First-principles data

Formula  Space group  Case  Theory  Volume [Å³ per atom]  measured
SiO2  C2221  (001) in-plane biaxial strain of +1%  DFT (PBEsol)  13.8  unstrained SiO2 (C2221): volume 15.08 Å³/atom (diffraction)
LiScF4  R-3m  under 7.5 GPa  DFT (PBEsol)  10.1  -
Sn3Ge3As8  R-3m  at 2 GPa  DFT (r2SCAN)  23.8  -
cubic KNbO3  -  uniaxial [111] strain of -2.4%  DFT (PBE)  12.8  unstrained KNbO3 (P4mm): volume 12.98 Å³/atom (diffraction)
Pb3C2Ge  I-4m2  -  PET-MAD-S 1.6 (machine-learned potential)  22.9  -
Ti4Al2CN  P-3m1  -  DFT (PBEsol)  13.3  -
TaNb3As2Bi2  Cm  -  DFT (PBEsol)  19.7  -
hexagonal close-packed Ru  -  (10-10) in-plane biaxial strain of +2.25%  PET-OMAD-S (machine-learned potential)  13.7  unstrained Ru (P63/mmc): volume 13.57 Å³/atom (diffraction)
Ga3BAs4  P-43m  -  PBEsol+D3  20.1  -
lacunar spinel Mo4GaSe8  -  (110) in-plane biaxial strain of -2.4%  MACE-MPA-0 (machine-learned potential)  20.4  unstrained Mo4GaSe8 (F-43m): volume 20.26 Å³/atom (diffraction)
MnZnPd2  Pmmm  -  PET-OMat-S (machine-learned potential)  14.8  -
Ba3CdSb2O9  P-3m1  -  DFT (PBE)  14.9  -
TaSi7C8  P3m1  -  GFN1-xTB (tight binding)  11.6  -
ordered CsCl0.2Br0.8  I4/m  -  BLYP  51.1  -
layered hexagonal AlN  P63/mmc  -  PET-MAD-S 1.6 (machine-learned potential)  9.8  AlN (P63mc): volume 10.43 Å³/atom (diffraction)
AuCdSb  F-43m  uniaxial [001] strain of +1.2%  DFT (PBE)  24.8  -
MgSnS2  P4/nmm  at 4 GPa  DFT (LDA)  20.3  -
HfPtGe2  Pmn21  (001) in-plane biaxial strain of +1%  DFT (PBE)  18.4  -
La2ScGaO6  Fm-3m  at 5 GPa  MACE-MPA-0 (machine-learned potential)  12.3  -
Zr3VC4  Pm-3m  -  DFT (r2SCAN)  12.1  -
YNbO4  P-4m2  -  DFT (PBE)  11.6  YNbO4 (C2/c): volume 12.36 Å³/atom (diffraction)
Sr2PdO3  Immm  -  WC  14.8  volume 15.10 Å³/atom (diffraction)
GeSi2  C2/m  +2.4% uniaxial strain along [100]  Tersoff (force field)  21.1  -
TiAs  Fm-3m  -  MACE-MPA-0 (machine-learned potential)  16.9  -